DFT results

1. Rb2Ge2O5 [R32]: r²SCAN volume 19.5 Å³/atom
2. HfTaNb4 [P-3m1]: r²SCAN volume 18.6 Å³/atom
3. Cd3AsI3 [Pmm2]: r2SCAN+rVV10 volume 36.4 Å³/atom
4. Er3Tl [Pm-3m]: r²SCAN volume 27.3 Å³/atom
5. CsKCl2F2 [P4/mmm]: r²SCAN volume 25.9 Å³/atom
6. SrIr3Al2 [P6/mmm]: r²SCAN volume 17.6 Å³/atom
7. HgCd3S4 [P-3m1]: r2SCAN+rVV10 volume 25.7 Å³/atom
8. Th4Be3C5 [Pmm2]: vdW-DF3-opt2 volume 15.5 Å³/atom
9. Ru2BeAl [Fm-3m]: PBE volume 12.3 Å³/atom
10. Cs2CaSnCl6 [Fm-3m]: r2SCAN+rVV10 volume 32.5 Å³/atom
11. 3R-Nb2CS2: r2SCAN+D3 volume 15.7 Å³/atom; vs experiment: volume 15.76 Å³/atom (diffraction)
12. CuBr [Fm-3m]: r2SCAN+rVV10 volume 18.8 Å³/atom; vs experiment: CuBr (F-43m): volume 23.09 Å³/atom (diffraction)
13. Na2InSn [P-6m2]: r2SCAN+rVV10 volume 29.9 Å³/atom
14. AgCd2NbF6 [P-31m]: vdW-DF3-opt2 volume 15.8 Å³/atom
15. WCrCo2B2 [Pmn2_1]: PBEsol volume 9.4 Å³/atom
16. K2CN2 [C2/m]: r²SCAN volume 17.9 Å³/atom
17. OsBe2 [P6_3/mmc]: r²SCAN volume 9.6 Å³/atom
18. K2PbSnO3 [P2_1]: r²SCAN volume 22.0 Å³/atom
19. LaCd2Zn2 [I4/mmm]: r²SCAN volume 22.2 Å³/atom
20. HgZn [P4/mmm]: r²SCAN volume 19.4 Å³/atom
21. Ca4BN3H2 [R-3m]: r²SCAN volume 15.7 Å³/atom
22. SbCl3 [Pnma]: r2SCAN+D3 volume 28.8 Å³/atom
23. Ce2ZrO6 [P-3m1]: r²SCAN volume 12.6 Å³/atom
24. Li6Co7Al16 [Fm-3m]: r²SCAN volume 13.9 Å³/atom